Task: estimate the r²SCAN result for cubic Co₇PtSi₁₆ (cobalt platinum silicide) in Fm3̄m, cubic.
Answer: shear modulus 75 GPa and E-modulus 199 GPa

Q: What does r²SCAN give for monoclinic SrCu₂Sb₂ (strontium copper antimonide) in C2/m, monoclinic?
A: The formation energy from the elements is -0.50 eV/atom.

Measurements on Cu2CdGeS4 (Pmn21) find a band gap of 2.05 eV (orthorhombic wurtzite-like, quoted from earlier experiment).
Q: What does DD-r²SCANH with spin-orbit coupling give for wurtzite-stannite Cu2CdGeS4 in Pmn21?
A: The calculated VBM–CBM gap is 1.73 eV.

Task: estimate the r²SCAN+U result for orthorhombic CoPt₃O₆ (cobalt platinum oxide) in Cmmm, orthorhombic.
Answer: bulk modulus 221 GPa